| crystal | space group | case | theory | remark | result | measured |
|---|---|---|---|---|---|---|
| TaPtAl2 | Pmc21 | (010)-oriented surface, 11.3-Å-thick slab | GGA-PBEsol | - | mean distance to the nearest neighbour 2.645 Å; distance between the film's outermost nuclei 9.705 Å; shortest distance between two atoms 2.575 Å | - |
| AuPdZn2 | Fm-3m | (110)-oriented surface, 4.4-Å-thick slab | GGA-PBE | - | work function 4.57 eV | - |
| TiMoGe2 | P-6m2 | - | GGA-PBE | - | bulk modulus 144 GPa | - |
| ZrN | P63/mmc | (10-10)-oriented surface, 5.5-Å-thick slab | GGA-PBEsol | - | work function 3.47 eV | ZrN (Fm-3m): work function = 3.9 eV |
| α-quartz GeO2 | P3221 | (0001) surface, 5.7 Å film | GGA-PBEsol | - | electron affinity 6.05 eV | - |
| NbSeSBr2 | C2/m | - | r²SCAN | - | electron effective mass 1.34 m_e | - |
| BaAg2S2 | P-3m1 | (11-20) surface, 6.6 Å film | GGA-PBE | - | electron affinity 2.86 eV | - |
| CoNiBr4 | C2/m | 2D sheet, 2-layer | GGA-PBEsol | - | ionization potential 5.78 eV | - |
| PtSn4 | Ccce | (001) surface, 12.8 Å film | PET-OMat-S (machine-learned potential) | - | surface energy 0.54 J/m2 | - |
| Sn2GeSi | R3m | - | r2SCAN+D3(BJ) | doubtful: the gap is so narrow that the bands may be inverted | hole mass (harmonic mean over directions) 0.043 m_e | - |
| ScAlN2 | R-3m | (11-20)-oriented surface, 6.1-Å-thick slab | SCAN | - | ionization potential 4.20 eV | - |
| In2SeS | P63mc | sheet, 1 layer | PBE+D3(BJ) | doubtful | electron affinity 4.36 eV | - |
| BaHfCCl | R3m | (11-20)-oriented surface, 5.4-Å-thick slab | PET-OMat-S (machine-learned potential) | - | surface energy 0.50 J/m2 | - |
| Rb2Se3 | Cmc21 | - | MACE-MPA-0 (machine-learned potential) | doubtful: it relaxed to a cell whose proportions differ from the given one's by over 8% | volume 36.3 Å³/atom | volume = 34.02 Å³/atom (diffraction) |
| NaCuSe | P4/nmm | (100)-oriented surface, 6.0-Å-thick slab | revPBE | - | ionization potential 3.32 eV | - |
| Pr | Fm-3m | - | GGA-PBE | - | magnetic moment 2.79 μB/atom | - |
| In3Ga2P4As | R3m | (11-20)-oriented surface, 6.2-Å-thick slab | DFT-LDA | - | calculated smallest direct gap 0.745 eV | - |
| Au2Al | - | (001) thin film, ca. 9 Å thick, outermost gold exchanged for mercury | r2SCAN+SOC | - | work function 4.68 eV | - |
| zinc-blende CdTe | F-43m | - | Stillinger-Weber (force field) | - | volume 34.0 Å³/atom | volume = 34.01 Å³/atom (diffraction) |
| Ge4SiC3 | P3m1 | (11-20)-oriented surface, 6.7-Å-thick slab | PET-OMAD-S (machine-learned potential) | - | surface energy 1.05 J/m2 | - |
| AuAg | P-6m2 | neutral interstitial gold, supercell of 36 atoms, under silver-rich conditions | GGA-PBE | doubtful | formation energy 3.37 eV | - |
| SnGeSeTe | R3m | - | GGA-PBEsol | - | lattice constant a 4.182 Å; lattice constant c 20.90 Å | - |
| NbO2 | I41/a | niobium-site tantalum, on 1 of 8 sublattice sites | GGA-PBEsol | - | lattice constant a 9.602 Å; lattice constant c 5.993 Å; mean distance from the doped site to its 6 nearest neighbours 2.023 Å; change in volume per atom 0.083 % | - |
| rock-salt SnSe | - | - | r²SCAN | - | lattice constant a 6.008 Å; density 6.054 g/cm³; mean distance to the nearest neighbour 3.004 Å; shortest distance between two atoms 3.004 Å | a = 6.02 Å (halite, 298 K); SnSe (Pnma): density = 6.179 g/cm³ (273 K) |